Calculated properties

Task: estimate the DFT-HSE06 result for SrZrO$_3$ (SZO) (Imma) (in the SrRuO$_3$ lattice).
Answer: calculated smallest direct gap 5.506 eV

Q: What does revPBE+D3(BJ) give for hcp Al (P63/mmc) (started as hcp) (remark: doubtful)?
A: The mean Fermi velocity is 14.62 10⁵ m/s.

Task: estimate the HSE06@PBE result for tin gallium selenide (SnGa$_4$Se$_7$) (Pc).
Answer: calculated band gap 2.5 eV
As measured, SnGa4Se7 (Pc) has a band gap of 2.55 eV (monoclinic, single crystal).

Task: estimate the MACE-MPA-0 (machine-learned potential) result for lithium manganese indium telluride (LiMn$_2$InTe$_4$) (I-42m).
Answer: bulk modulus 30 GPa

Task: estimate the GW (G0W0 from PBEsol) result for lonsdaleite (carbon) (at a pressure of 8 GPa).
Answer: calculated band gap 4.4 eV
Experiment gives C (diamond, Fd-3m) at ambient pressure a band gap of 5.4 eV (300 K).

Task: estimate the r2SCAN+rVV10 result for PbSi$_3$C$_2$Ge$_2$ (P3m1).
Answer: density of states within about 0.2 eV of the Fermi level 0.150 states/eV per atom

Q: What does DFT-PBE give for niobium molybdenum nitride (NbMoN$_2$) (Imm2) ((001) biaxial strain, ε = +1.5%)?
A: The density of states within about 0.2 eV of the Fermi level is 0.376 states/eV per atom.

Task: estimate the DFT-HSE06 result for cubic SrTiO3 (Pm-3m).
Answer: calculated band gap 3.2 eV
Measurements on SrTiO3 (Pm-3m) find a band gap of 3.25 eV (perovskite, indirect).

Q: What does vdW-DF-cx give for In3GaAs2Sb2 (R3m) (+1% uniaxial strain along [11-20], other dimensions held) (remark: doubtful: the gap is so narrow that the bands may be crossed or inverted)?
A: The calculated smallest direct gap is 0.045 eV.

Q: What does DFT-PBEsol give for ZnO (zinc(II) oxide) (at a pressure of 5 GPa)?
A: The volume is 11 Å³/atom.
Experiment gives ZnO (P63mc) at ambient pressure a volume of 11.90 Å³/atom (293 K, diffraction).

Q: What does PET-OMat-S+D3(BJ) (machine-learned potential) give for BiSbSeTe$_2$ (Cm) ((001) biaxial strain, ε = -1.5%)?
A: The energy relative to the unstrained cell is 2.288 meV/atom and the mean in-plane stress, positive in tension is -0.802 GPa.

Q: What does DFT-PBE give for M'-yttrium tantalate (P2/c) ((001) biaxial strain, ε = -2.4%)?
A: The lattice constant a is 5.024 Å, the lattice constant b is 5.406 Å, the lattice constant c is 5.421 Å, the density is 7.574 g/cm³, the mean distance to the nearest neighbour is 1.983 Å and the shortest distance from Ta to its first shell of neighbours is 1.875 Å.
Experiment gives YTaO4 (M' monoclinic, P2/c) a density of 7.55 g/cm³ (lightly doped phosphor). Experiment gives YTaO4 (P2/c) a = 5.108 Å (powder XRD, on the paper's own axes).

Q: What does HSE06@PBE give for Hf$_5$S$_6$Se$_4$ (P-3m1) (P-3m1 ordering, 40% unlike pairs)?
A: The calculated band gap is 1.3 eV.
As measured, HfS1.2Se0.8 (alloy, CdI2-type layered hexagonal, P-3m1) has a band gap of 1.66 eV (300 K, optical absorption).

Q: What does GW (G0W0 from PBE) give for zirconium tungsten oxide (ZrWO$_5$) (Pm)?
A: The calculated band gap is 1.9 eV.

Q: What does GW (G0W0 from LDA) give for scandium aluminum nitride (ScAlN$_2$) (P3m1)?
A: The calculated smallest direct gap is 4.518 eV.

Task: estimate the DFT-r2SCAN result for rock-salt tantalum monocarbide (Fm-3m) (remark: without LO-TO splitting).
Answer: highest zone-center phonon frequency 541 cm-1

Q: What does PET-MAD-S 1.6 (machine-learned potential) give for cesium lithium scandium chloride (Cs$_2$LiScCl$_6$) (R-3m) ((10-10) biaxial strain, ε = +1.2%)?
A: The energy relative to the unstrained cell is 1.012 meV/atom and the mean in-plane stress, positive in tension is 0.480 GPa.

Q: What does SevenNet-l3i5 (machine-learned potential) give for the Fe-Co-Ni compound Fe$_2$CoNi (Pmma) ((010) biaxial strain, ε = +3%)?
A: The volume is 11 Å³/atom.

Task: estimate the revPBE+U result for NaSr$_2$LaTi$_4$O$_{12}$ (P-42m) ((001) biaxial strain, ε$_∥$ = +1.6%, ε$_⊥$ = 0).
Answer: calculated band gap 2.2 eV

Q: What does DFT-PBEsol give for the Au-Bi-Sn compound Au$_2$BiSn (P-6m2)?
A: The lowest optical phonon at the zone centre (negative if imaginary) is 56.17 cm⁻¹.

Task: estimate the HSE06@PBE result for hafnium zirconium oxide (HfZr$_3$O$_8$) (Amm2).
Answer: calculated smallest direct gap 6.260 eV

Q: What does PBE+D3(BJ) give for Cu$_6$STe$_5$ (Pmm2)?
A: The density of states within about 0.4 eV of the Fermi level is 0.484 states/eV per atom.

Q: What does PET-OMat-S (machine-learned potential) give for hafnium titanium nitride (HfTi$_2$N$_3$) (C2/c)?
A: The volume is 10 Å³/atom.

Q: What does DFT-PBE give for a 2D sheet of Nb$_2$Mo$_2$S$_5$Se$_3$?
A: The mean distance to the nearest neighbour is 2.462 Å, the height between the outermost atoms is 3.471 Å, the lattice constant a is 3.328 Å, the lattice constant b is 11.51 Å and the mean distance from the Nb site to its 6 nearest neighbours is 2.516 Å.